B7P3Sb4 in R3m; PW91; ΔEf: 0.16 eV per atom
bismuth monoselenide in P63mc; r²SCAN+D4 (remark: doubtful: it includes the strain energy of another functional's geometry); ΔEf: 0.00 eV per atom [experiment: BiSe (P-3m1): formation enthalpy = -48.1 kJ/mol (298.15 K, direct synthesis calorimetry)]
SrLa3Co4P4 in P4mm; PBE; ΔEf: -0.93 eV per atom
FeNiSbCl in P3m1; PET-OMat-S (machine-learned potential); ΔEf: 0.05 eV per atom
V3AlC2 in P63/mmc; r²SCAN; ΔEf: -0.65 eV per atom
MnFeP2 in Cc; AM05 (remark: doubtful: it includes the strain energy of another functional's geometry); ΔEf: -0.73 eV per atom
Ba2BiTaO6 in Amm2, started as Cm; LDA (remark: doubtful: it includes the strain energy of another functional's geometry); ΔEf: -2.85 eV per atom
KNbS3 in R3m; PBE; ΔEf: -1.16 eV per atom
Zr2Si4C5 in R-3m; r²SCAN (remark: doubtful: it includes the strain energy of another functional's geometry); ΔEf: -0.26 eV per atom
RuPdIrSi6 in P3m1; r²SCAN (remark: doubtful: it includes the strain energy of another functional's geometry); ΔEf: -0.34 eV per atom
GeSi11 in C222; PBEsol; ΔEf: 0.19 eV per atom
GaInAsSb in R3m; PET-OMAD-S (machine-learned potential); ΔEf: -0.17 eV per atom
CdZnCl4 in I-4; PBE; ΔEf: -1.13 eV per atom
MoSeTe in P-3m1; rVV10; ΔEf: -0.36 eV per atom
InGaPAs in P3m1; PBE; ΔEf: -0.26 eV per atom
Ga7P6As in R3m; PET-MAD-S 1.6 (machine-learned potential); ΔEf: -0.51 eV per atom
GeHfO2S in P4/mmm; r²SCAN; ΔEf: -1.88 eV per atom
PdRuGeSi in Pmn21; PBE; ΔEf: -0.48 eV per atom
tungsten trioxide in P-421m; PBE; ΔEf: -2.17 eV per atom [experiment: WO3 (P21/c): formation enthalpy = -842.9 kJ/mol, or -2.184 eV/atom]
InY3Al2N6 in P3m1; PBEsol (remark: doubtful: it includes the strain energy of another functional's geometry); ΔEf: -1.11 eV per atom
TaRuO4 in Pmn21; r²SCAN (remark: doubtful: it includes the strain energy of another functional's geometry); ΔEf: -2.15 eV per atom
MnAsS in Pnma; PBE (remark: not the ground state); ΔEf: -0.28 eV per atom
Sc3AlN4 in Pm-3m; PBE; ΔEf: -1.62 eV per atom
Ti2NbVSi8 in C222; rev-vdW-DF2; ΔEf: -0.52 eV per atom
BaFeSiO4 in Pnma; PBE+U; ΔEf: -2.85 eV per atom
Ag2MgC2O6 in R-3; LDA; ΔEf: -1.47 eV per atom
WRuO4 in P-6m2; vdW-DF2 (remark: doubtful: it includes the strain energy of another functional's geometry); ΔEf: -1.39 eV per atom
MoCoAl2 in P4/mmm; MACE-MPA-0 (machine-learned potential); ΔEf: -0.34 eV per atom
Rb2PNO6 in Pm; PBEsol; ΔEf: -1.56 eV per atom
Cu2ScGaO4 in P-3m1; SevenNet-0+D3(BJ) (machine-learned potential); ΔEf: -1.87 eV per atom
Hf3VB4 in Pm; PBEsol (remark: doubtful: it includes the strain energy of another functional's geometry); ΔEf: -0.75 eV per atom
MoCo4Ni3 in P-4m2; MACE-MPA-0 (machine-learned potential); ΔEf: 0.02 eV per atom